Calculated properties

Calculations on SrMn2Ge2 (#139) with r²SCAN yield a net magnetic moment μ of 0.0 μ_B/atom.
Calculations on KInSn2S6 (#12) with r2SCAN+rVV10 yield a net magnetic moment μ of 0.0 μ_B/atom.
Calculations on O3-sodium chromium oxide (#166) with PBEsol yield a frontier d-electron bandwidth W of 1.40 eV, a maximum hopping amplitude t_max of the frontier d bands of 0.204 eV and a variation in orbital energy among the frontier d orbitals of 0.04 eV.
Calculations on Lu2BiO3F3 (Cm) with HSE06 yield an atomic volume of 14 Å³/atom.
Calculations on Rb2Sn2O3 (#199) with PBE yield a net magnetic moment μ of 0.0 μ_B/atom.
Measurements on Mn2CoAl (F-43m) find a net moment of 0.482 μB/atom (on a polycrystal). With r²SCAN, we obtain for Mn2CoAl (#216) a maximum on-site magnetic moment of 3.37 μ_B, a magnetic polarization J of 0.46 T, an absolute spin polarisation at the Fermi level of 71 % and an energy by which FM order is favored over the best competing order of -109 meV per magnetic atom.
With r2SCAN+U, we obtain for CeU2O7 (#44) a net magnetic moment μ of 0.2 μ_B/atom.
With r2SCAN+rVV10, we obtain for KAg3S2 (#227) an enthalpy of formation of -0.5 eV atom⁻¹.
Measurements on CuGaSe2 (I-42d) find a band gap of 1.63 eV. With PBEsol, we obtain for chalcopyrite copper gallium selenide a calculated direct gap E_g^dir of 0.12 eV.
Calculations on Li5Hg2As3Se12 (#82) with DD-r2SCANH with spin-orbit coupling yield an offset of the lowest direct gap above the band gap computed with DD-r²SCANH of 0.02 eV.
With PBE0, we obtain for MgMn(HF2)2F2 (#128) an atomic volume of 12 Å³/atom.
With r2SCAN+rVV10, we obtain for Cs2PdP2 (#63) an atomic volume of 31 Å³/atom.